Na1 Nb1 Se2 (space group P6$_3$/mmc) by PET-OMat-S (machine-learned potential) => cell volume per atom 20.9 A^3/atom [experiment: volume 20.10 Å³/atom (diffraction)]
Sr3Ti2ZrO9 (space group P4/mmm), at 8 GPa by PET-MAD-S 1.6 (machine-learned potential) => cell volume per atom 12.2 A^3/atom